Crystal & Symmetry & Case & Functional & Remark & Result & experiment \\
\hline
chalcopyrite As2GeZn & I-42d, no. 122 & temperature: 300 & Boltzmann equation in r2SCAN+rVV10 & - & average lattice thermal conductivity at room temperature (r2SCAN+rVV10) 20.6 W/m·K; lowest principal lattice thermal conductivity at room temperature from the phonon Boltzmann equation with r2SCAN force constants 20.26 W/m·K; max/min LTC anisotropy at room temperature (DFT-r2SCAN + BTE) 1.04; mean relative spectral width of the phonon modes at room temperature from Boltzmann transport theory at the r²SCAN level 0.73 %; wave-like tunneling fraction of the lattice thermal conductivity at room temperature from the Boltzmann transport equation with r2SCAN 1.10 % & thermal conductivity 11 W/(m K) (300 K) \\
BaGa2Te4 & P4/nbm, no. 125 & temperature: 300 & Boltzmann equation in r2SCAN+rVV10 & - & average lattice thermal conductivity at room temperature (r2SCAN+rVV10) 1.91 W/m·K; lowest principal lattice thermal conductivity at room temperature from the phonon Boltzmann equation with r2SCAN force constants 1.46 W/m·K; max/min LTC anisotropy at room temperature (DFT-r2SCAN + BTE) 1.94; mean relative spectral width of the phonon modes at room temperature from Boltzmann transport theory at the r²SCAN level 1.35 %; wave-like tunneling fraction of the lattice thermal conductivity at room temperature from the Boltzmann transport equation with r2SCAN 4.48 % & - \\
BiKSr & Pnma, no. 62 & temperature: 300 & Boltzmann equation in r2SCAN+rVV10 & - & average lattice thermal conductivity at room temperature (r2SCAN+rVV10) 0.96 W/m·K; lowest principal lattice thermal conductivity at room temperature from the phonon Boltzmann equation with r2SCAN force constants 0.67 W/m·K; max/min LTC anisotropy at room temperature (DFT-r2SCAN + BTE) 1.75; mean relative spectral width of the phonon modes at room temperature from Boltzmann transport theory at the r²SCAN level 2.33 %; wave-like tunneling fraction of the lattice thermal conductivity at room temperature from the Boltzmann transport equation with r2SCAN 8.42 % & - \\
Rb2CdSnTe4 & I-42m & temperature: 300 & Boltzmann equation in r2SCAN+rVV10 & - & average lattice thermal conductivity at room temperature (r2SCAN+rVV10) 0.99 W/m·K; lowest principal lattice thermal conductivity at room temperature from the phonon Boltzmann equation with r2SCAN force constants 0.76 W/m·K; max/min LTC anisotropy at room temperature (DFT-r2SCAN + BTE) 1.88; mean relative spectral width of the phonon modes at room temperature from Boltzmann transport theory at the r²SCAN level 2.42 %; wave-like tunneling fraction of the lattice thermal conductivity at room temperature from the Boltzmann transport equation with r2SCAN 7.20 % & - \\
AsB2Bi & P-4m2, no. 115 & temperature: 300 & Boltzmann equation in r2SCAN+rVV10 & - & average lattice thermal conductivity at room temperature (r2SCAN+rVV10) 145.5 W/m·K; lowest principal lattice thermal conductivity at room temperature from the phonon Boltzmann equation with r2SCAN force constants 85.89 W/m·K; max/min LTC anisotropy at room temperature (DFT-r2SCAN + BTE) 2.04; mean relative spectral width of the phonon modes at room temperature from Boltzmann transport theory at the r²SCAN level 0.10 %; wave-like tunneling fraction of the lattice thermal conductivity at room temperature from the Boltzmann transport equation with r2SCAN 0.00 % & - \\
Bi2Cs5PSn & Pnma, no. 62 & temperature: 300 & Boltzmann equation in r2SCAN+rVV10 & - & average lattice thermal conductivity at room temperature (r2SCAN+rVV10) 0.26 W/m·K; lowest principal lattice thermal conductivity at room temperature from the phonon Boltzmann equation with r2SCAN force constants 0.22 W/m·K; max/min LTC anisotropy at room temperature (DFT-r2SCAN + BTE) 1.46; mean relative spectral width of the phonon modes at room temperature from Boltzmann transport theory at the r²SCAN level 5.01 %; wave-like tunneling fraction of the lattice thermal conductivity at room temperature from the Boltzmann transport equation with r2SCAN 40.60 % & - \\
AgCsCuTe4V & Pna21, no. 33 & temperature: 300 & Boltzmann equation in r2SCAN+rVV10 & - & average lattice thermal conductivity at room temperature (r2SCAN+rVV10) 0.39 W/m·K; lowest principal lattice thermal conductivity at room temperature from the phonon Boltzmann equation with r2SCAN force constants 0.25 W/m·K; max/min LTC anisotropy at room temperature (DFT-r2SCAN + BTE) 1.87; mean relative spectral width of the phonon modes at room temperature from Boltzmann transport theory at the r²SCAN level 2.92 %; wave-like tunneling fraction of the lattice thermal conductivity at room temperature from the Boltzmann transport equation with r2SCAN 21.31 % & - \\
As4Si3 & I-42m, no. 121 & temperature: 300 & Boltzmann equation in r2SCAN+rVV10 & - & average lattice thermal conductivity at room temperature (r2SCAN+rVV10) 20.5 W/m·K; lowest principal lattice thermal conductivity at room temperature from the phonon Boltzmann equation with r2SCAN force constants 19.50 W/m·K; max/min LTC anisotropy at room temperature (DFT-r2SCAN + BTE) 1.08; mean relative spectral width of the phonon modes at room temperature from Boltzmann transport theory at the r²SCAN level 0.38 %; wave-like tunneling fraction of the lattice thermal conductivity at room temperature from the Boltzmann transport equation with r2SCAN 0.27 % & - \\
Mg3Se4V & Pm-3m, no. 221 & temperature: 300 & Boltzmann equation in r2SCAN+rVV10 & without scattering by spins & average lattice thermal conductivity at room temperature (r2SCAN+rVV10) 15.4 W/m·K; lowest principal lattice thermal conductivity at room temperature from the phonon Boltzmann equation with r2SCAN force constants 15.40 W/m·K; max/min LTC anisotropy at room temperature (DFT-r2SCAN + BTE) 1.00 & - \\
chalcopyrite AgInTe2 & - & temperature: 300 & Boltzmann equation in r2SCAN+rVV10 & - & average lattice thermal conductivity at room temperature (r2SCAN+rVV10) 1.59 W/m·K; lowest principal lattice thermal conductivity at room temperature from the phonon Boltzmann equation with r2SCAN force constants 1.54 W/m·K; max/min LTC anisotropy at room temperature (DFT-r2SCAN + BTE) 1.09; mean relative spectral width of the phonon modes at room temperature from Boltzmann transport theory at the r²SCAN level 5.00 %; wave-like tunneling fraction of the lattice thermal conductivity at room temperature from the Boltzmann transport equation with r2SCAN 6.00 % & thermal conductivity 1.57 W/(m K) (polycrystal, 295 K, less the electrons' part, laser flash) \\
AsGeInSn & R3m, no. 160 & temperature: 300 & Boltzmann equation in r2SCAN+rVV10 & without scattering by electrons & average lattice thermal conductivity at room temperature (r2SCAN+rVV10) 24.1 W/m·K; lowest principal lattice thermal conductivity at room temperature from the phonon Boltzmann equation with r2SCAN force constants 23.98 W/m·K; max/min LTC anisotropy at room temperature (DFT-r2SCAN + BTE) 1.02 & - \\
Al2GeTe & I-42d, no. 122 & temperature: 300 & Boltzmann equation in r2SCAN+rVV10 & - & average lattice thermal conductivity at room temperature (r2SCAN+rVV10) 22.8 W/m·K; lowest principal lattice thermal conductivity at room temperature from the phonon Boltzmann equation with r2SCAN force constants 21.48 W/m·K; max/min LTC anisotropy at room temperature (DFT-r2SCAN + BTE) 1.09; mean relative spectral width of the phonon modes at room temperature from Boltzmann transport theory at the r²SCAN level 0.73 %; wave-like tunneling fraction of the lattice thermal conductivity at room temperature from the Boltzmann transport equation with r2SCAN 0.65 % & - \\